Computed values

Measurements on bulk NaNbO3 (Pbcm) find a smallest direct gap of 4.45 eV (295 K, spectroscopic ellipsometry). DFT-LDA predicts that the (11-20) surface of NaNbO3 (space group R3c) (5.4 Å film) has a calculated minimum direct band gap of 3.407 eV.
AM05 gives the (0001) surface of NaBi3 (space group P6_3/mmc) (5.6 Å film) an E_vac − EF of 3.40 eV.
GGA-PBEsol gives a sheet of InS a unit-cell parameter a of 3.843 Å and an out-of-plane distance between the outermost atoms of 5.157 Å.
DFT-LDA predicts that a 2D sheet of SnGeSb4Te8 (space group C2/m) (1 layer) has an EA of 4.42 eV.
GGA-PBEsol predicts that an In-for-Pd substitution (site 1 of 2) in NaPd3 (space group I4/mmm) (1 in 24) has a substitutional energy of -1.65 eV.
GGA-PBEsol gives K2Au3 (space group Immm) a DOS near EF (about ±0.2 eV) of 0.208 states/eV per atom.
As measured, Bi2Te3 (R-3m) has an electron affinity of 5.2 eV. HSE06@PBE gives a sheet of Bi2Te3 (space group R-3m) (2 layers) an EA of 4.24 eV.
GGA-PBEsol gives WCo (space group P-6m2) a unit-cell parameter a of 2.693 Å, a length of lattice vector c of 4.163 Å, a volumetric mass density of 15.42 g/cm³, a ⟨dNN⟩ of 2.598 Å and a minimum nearest-neighbour distance of 2.598 Å.
HSE predicts that CrNbO4 (space group I-4m2) has a magnetic moment of 0.50 μ_B/atom.
In the lab, RuSi (phase not stated) shows a formation enthalpy of -0.345 eV/atom (298 K). GGA-PBE predicts that CsCl-type RuSi has a formation energy of -0.63 eV per atom.
vdW-DF predicts that a 2D sheet of Hf2TiS3Se3 (space group Cm) (2 layers) (remark: doubtful) has an EA of 5.56 eV.
GGA-PBEsol gives an In-for-Zn substitution in Mg2CdZnTe4 (space group P3m1) (1 in 4) (remark: doubtful: the moment doesn't fit the electron count, so bands are partly filled on this k-mesh) a net spin magnetic moment per cell of 0.667 μ_B and a highest spin magnetic moment among all atomic sites of 0.152 μ_B.
GGA-PBEsol gives the (11-20) surface of MgZnTe2 (space group R3m) (4.4 Å film) a surface formation energy of 0.29 J m-2.
PET-MAD-S 1.6 (machine-learned potential) predicts that the (010) surface of Ga2Al3P4As (space group Cm) (5.8 Å film) has a surface formation energy of 0.97 J m-2.
r²SCAN+rVV10 gives Bi substituting for Te (4-fold site) in NaAlTe2 (space group Amm2) (1 in 18) (remark: doubtful: it includes the strain energy of another functional's geometry) a substitutional energy of 1.32 eV.
DFT-LDA gives a neutral Si vacancy (6-fold site) in Ge2SiN4 (space group R3m) (28-atom cell) (remark: doubtful: the moment doesn't fit the electron count, so bands are partly filled on this k-mesh) a calculated largest eigenvalue gap in the neighborhood of the Fermi level of 0.945 eV and a calculated E_LUMO − E_HOMO of 0.000 eV.
GGA-PBEsol predicts that a neutral O vacancy (next to 3 Mg and 1 Zn) in MgCdZn2O4 (space group P3m1) (32-atom cell, from the pure elements) has a defect formation enthalpy ΔHf of 5.20 eV.
PET-OMAD-S+D3(BJ) (machine-learned potential) predicts that CdMg3Se2Te2 (space group Cmm2) has a compression modulus of 44 GPa.
GGA-PBE gives Ca6AuMg (space group C2/m) a unit-cell parameter a of 12.45 Å, a b-axis length of 5.812 Å, a length of lattice vector c of 8.136 Å, a volumetric mass density of 2.752 g/cm³, a ⟨dNN⟩ of 3.184 Å and a conventional-cell β of 108.8 degrees.
DFT-LDA gives a slab model of the (001) surface of Na2CuInP2 (about 7 Å thick, with Li for the outermost Na) an ionisation energy of 3.46 eV.
r²SCAN gives the (110) surface of HfTiSi4 (space group F222) (8.4 Å film) a DOS near EF (about ±0.2 eV) of 0.544 states/eV per atom.
GGA-PBE predicts that a Pb-for-Bi substitution (site 2 of 2) in a sheet of ScBi2SbTe6 (1 in 4) (remark: doubtful: it includes the strain energy of another functional's geometry) has a substitutional energy of 0.19 eV.
r²SCAN predicts that Rb2SnF6 (space group P-3m1) (remark: doubtful: it includes the strain energy of another functional's geometry) has a formation energy of -2.99 eV per atom.
DFT-LDA predicts that a neutral Hg vacancy (site 1 of 2) in CdHg2Zn3Te6 (space group P3m1) (36-atom cell) has an average outward displacement of the defect's nearest neighbors of -0.388 Å and a maximum displacement of a host atom from its unrelaxed position of 0.412 Å.
DFT-LDA predicts that neutral antisite Sb on the Ge sublattice in a sheet of GeSb2Se2Te2 (28-atom cell, from the pure elements) (remark: doubtful: it includes the strain energy of another functional's geometry) has a defect formation enthalpy ΔHf of 0.34 eV.
GGA-PBEsol predicts that TaSi3C4 (space group P3m1) has a DOS near EF (about ±0.2 eV) of 0.355 states/eV per atom.
PBE0@PBE gives the (110) surface of chalcopyrite AgGaS2 (space group I-42d) (8.2 Å film) an EA of 3.72 eV.
GGA-PBEsol gives the (11-20) surface of InGa2Al2Sb5 (space group R3m) (4.4 Å film) a ⟨dNN⟩ of 2.634 Å, an extent of the slab's atomic coordinates along the surface normal of 3.103 Å and a minimum nearest-neighbour distance of 2.606 Å.
r²SCAN predicts that the (11-20) surface of RbTlSnF6 (space group P3m1) (12.4 Å film) has an EA of 2.46 eV.
DFT-LDA predicts that the (100) surface of SrAl4 (space group I4/mmm) (6.6 Å film) (remark: doubtful: it includes the strain energy of another functional's geometry) has a surface formation energy of 1.01 J m-2.
WC gives WGeSi (space group C2/m) a calculated bandgap energy of 0.00 eV.
rVV10 predicts that the (0001) surface of omega-phase Zr (11.4 Å film) has a DOS near EF (about ±0.2 eV) of 1.310 states/eV per atom.